Calculated properties

Calculations on TiCoCuSn in F-43m with DFT-LDA yield a ΔHf of -0.34 eV per atom.
With revM06, we obtain for Ca4BiTe2Br in I4/mmm a calculated energy band gap of 3.25 eV.
Calculations on AlCuRh2 in Fm-3m with r2SCAN meta-GGA yield a ΔHf of -0.57 eV per atom.
Calculations on zinc germanium phosphide in P-4m2 (ε_biax = +1% in the (001) plane) with DFT (PBEsol) yield a min. optical phonon freq. at Γ (imag. as negative) of 90.93 1/cm.
Calculations on Si in Ia-3 (at 2 GPa) with DFT (PBEsol) yield an aggregate compressional wave velocity VP of 8.303 km/s, a vt (polycrystal) of 4.850 km/s and a θD from elastic constants of 616.3 K. When Si (Fd-3m) at ambient pressure is measured, the longitudinal speed of sound is 8430 m/s, or 8.43 km/s. When Si (Ia-3) at ambient pressure is measured, the Debye temperature is 517 K (polycrystal, calorimetric, low-temperature heat capacity). When Si (diamond, Fd-3m) at ambient pressure is measured, the transverse speed of sound is 5845 m/s, or 5.845 km/s (298 K).
With HSE06+D3(BJ), we obtain for silicon phosphide in R3m (under 4 GPa pressure) (remark: doubtful: the gap is so narrow that the bands may be crossed or inverted) a calculated direct band gap of 2.489 eV. When SiP (Cmc21) at ambient pressure is measured, the band gap is 1.71 eV.
With r2SCAN meta-GGA, we obtain for Al2Ca3As4 in C2/c a ΔHf of -1.15 eV per atom.
Calculations on cubic FeBaO3 (under 3 GPa pressure) with r2SCAN meta-GGA yield a D(E) averaged from about 0.2 eV below to about 0.2 eV above EF of 0.128 states/eV per atom, a spin polarization P close to the Fermi level of 64.64 % and a largest on-site spin moment of 3.380 Bohr magnetons.
Calculations on CuIrMo3Ti3 in R3 with r2SCAN meta-GGA yield a D(E) averaged from about 0.2 eV below to about 0.2 eV above EF of 0.728 states/eV per atom.
Calculations on RuTiLiAs in F-43m with optPBE-vdW yield a min. optical phonon freq. at Γ (imag. as negative) of 191.1 1/cm.
With SOGGA, we obtain for WPd3Se5 in R3 a ΔHf of -0.09 eV per atom.
Calculations on L10 CuAu in P4/mmm (-2.4% strain applied along the [001] axis) with r2SCAN meta-GGA yield a D_calc of 14.89 g/cm3, a mean NN distance of 2.697 Å and a shortest Cu–neighbor distance in the first coordination shell of 2.697 Å. Experimentally, unstrained CuAu (tetra-auricupride, P4/mmm) has a density of 15.03 g/cm³.
With rVV10, we obtain for Pt2NbS3Se3 in Cm (remark: without LO-TO splitting) a highest phonon wavenumber at q = 0 (without LO–TO splitting) of 378 1/cm.
Calculations on PdBaSiGe2 in I4mm (ε_biax = +2% in the (100) plane) with DFT-LDA yield a calculated energy band gap of 0.00 eV.
Calculations on Pt6MoNb in P-6m2 with DFT-LDA (remark: doubtful: it includes the strain energy of another functional's geometry) yield a ΔHf of -0.46 eV per atom.
With PET-MAD-S 1.6 (machine-learned potential), we obtain for Ti2TaHfN4 in Pmmm an atomic volume of 10.4 Å³ per atom.
With MACE-MPA-0+D3(BJ) (machine-learned potential), we obtain for Ga2In3ScN6 in P3m1 a Hill-averaged shear modulus GH of 50.68 GPa, a Hill Young's modulus EH of 134.2 GPa, a second-order elastic constant C11 of 201.7 GPa, a second-order elastic constant C12 of 92.46 GPa, a second-order elastic constant C13 of 80.77 GPa and a second-order elastic constant C33 of 235.8 GPa.
With SevenNet-0 (machine-learned potential), we obtain for CaAg2GeS4 in I222 (+1.5% uniaxial strain along [100]) a min. optical phonon freq. at Γ (imag. as negative) of 46.81 1/cm.
With HSE06+BSE, we obtain for hafnium silicate in P21/m an Eb (lowest direct exciton) of 1.097 eV, a first bright exciton energy EX of 6.030 eV and a n(589 nm) with excitonic effects of 2.007.
Calculations on CaSr2BaSe4 in P2/m (-1% strain applied along the [100] axis) with HSE06 hybrid DFT yield a calculated energy band gap of 2.92 eV.
With DFT (PBEsol), we obtain for L12 Ni3Ge (ε_biax = -3% in the (111) plane) (remark: without LO-TO splitting) a highest phonon wavenumber at q = 0 (without LO–TO splitting) of 343 1/cm.
With DFT (PBEsol), we obtain for Ag4O3 in I41/amd a min. optical phonon freq. at Γ (imag. as negative) of 32.15 1/cm.
With DFT (PBEsol), we obtain for Ti3AlC in Pm-3m (remark: without LO-TO splitting) a highest phonon wavenumber at q = 0 (without LO–TO splitting) of 709 1/cm.
With DFT-LDA, we obtain for vacancy-ordered double perovskite cesium zirconium bromide a highest Gamma-point phonon wavenumber of the calculated cell of 234.4 1/cm.